Crystal & Space group & Functional & Atomic volume [Å³/atom] & lab value \\
\hline
Pt9Mg2Y & P4/mmm, tetragonal & DFT (r2SCAN) & 15.8 & - \\
TaHfC2 & R-3m, rhombohedral & DFT (r2SCAN) & 11.7 & - \\
NaLiGaI3 & P21/m & r²SCAN+rVV10 & 35.1 & - \\
RuNiBa2O6 & Fm-3m, cubic & r²SCAN+U & 12.9 & - \\
AgMo2O13P3 & P21/c, monoclinic & r²SCAN+U & 13.2 & volume 13.10 Å³/atom (diffraction) \\
Mn4CrV3 & P4/mmm, tetragonal & DFT (r2SCAN) & 13.6 & - \\
AlPt3Ca3 & Cmcm, orthorhombic & DFT (r2SCAN) & 21.9 & - \\
Sn7Cu2Ba3 & Cmmm, orthorhombic & DFT (r2SCAN) & 28.5 & - \\
UMnB4 & Pbam & DFT (r2SCAN) & 9.7 & - \\
AuAgLa2 & Pm, monoclinic & DFT (r2SCAN) & 28.2 & - \\
Sr2Pt4GaSb3 & P-4m2 & DFT (r2SCAN) & 22.4 & - \\
Y4BCl5 & C2/m, monoclinic & r²SCAN+rVV10 & 24.1 & - \\